Calculated properties

PBE+D3(BJ) gives VSnS4 (P3m1, no. 156) a highest spin moment of any atom of 1.093 μ_B.

LDA+U predicts that NiCO3 (R-3c) (+2% uniaxial strain along [11-20], other dimensions held) has a highest spin moment of any atom of 1.718 μ_B. Measurements on NiCO3 (R-3c) find an ordered moment of 1.9 μB (for Ni, at 4.5 K, by neutron diffraction, on a powder).

HSE06 predicts that a nanosheet of chromium(III) oxychloride (+0.8% biaxial strain in its plane) has a highest spin moment of any atom of 2.935 μ_B.

LDA gives BaCoF4 (Cmc2_1, no. 36) a highest spin moment of any atom of 2.649 μ_B. As measured, BaCoF4 (Cmc21) has an ordered moment of 3.4 μB (for Co, 4.7 K).

GGA-PBE predicts that barium manganese fluoride (Cmc2_1, no. 36) (spins ferromagnetic) has a highest spin moment of any atom of 4.566 μ_B. Experiment gives BaMnF4 (Cmc21) an ordered moment of 4.8 μB (for Mn, neutron diffraction).

PBEsol+U gives corundum-type chromium(III) oxide a highest spin moment of any atom of 2.463 μ_B. In experiments on Cr2O3 (R-3c), the ordered moment is 2.8 μB (for Cr, 4.2 K).

GGA-PBE predicts that Y3Cr6Co7C2 (P6/mmm, no. 191) has a highest spin moment of any atom of 1.320 μ_B.

LDA+U predicts that FeSiO3 (C2/c) (spins alternating (001) planes) has a highest spin moment of any atom of 3.595 μ_B.

GGA-PBE predicts that Y3Co7B2 (P63/mmc) has a highest spin moment of any atom of 1.280 μ_B.

GGA-PBE predicts that MgVPI (P4/mmm, no. 123) has a highest spin moment of any atom of 2.556 μ_B.

PBE+U gives MgVCrO4 (C2/c) a highest spin moment of any atom of 2.920 μ_B.

GGA-PBE predicts that MgMnF4 (Cmmm, no. 65) (on the lattice of MgCoF4) has a highest spin moment of any atom of 4.459 μ_B.